Within HSE06, CrVO2(OH)2 [Pmn21] is found to have a theoretical electronic band gap of 2.39 eV.
Within HSE06, monoclinic SnSi7N10 [P21/m] is found to have a theoretical electronic band gap of 2.00 eV.
Within DD-RSH-CAM, rhombohedral lithium metavanadate (LiVO3) [R3c] is found to have a theoretical electronic band gap of 4.66 eV. As measured, LiVO3 (C2/c) has a band gap of 3.1 eV (powder, 295 K, diffuse reflectance).
K4MgS3 [C2/m] was studied in HSE06, where its theoretical electronic band gap equals 3.44 eV.
tetragonal CuAlAs4 [P41] was studied in HSE06, where its theoretical electronic band gap equals 1.18 eV.
Ni5CoS4 [C2] was studied in PBEsol, where its theoretical electronic band gap equals 0.00 eV.
Within DD-r2SCANH with spin-orbit coupling, 1T-PtS2 [P-3m1] is found to have a theoretical electronic band gap of 0.73 eV. When it is measured, the band gap is 0.7 eV (powder, quoted from Hulliger).
Within r2SCAN+rVV10, orthorhombic Sr3Bi2O [Cmcm] is found to have a theoretical electronic band gap of 0.00 eV.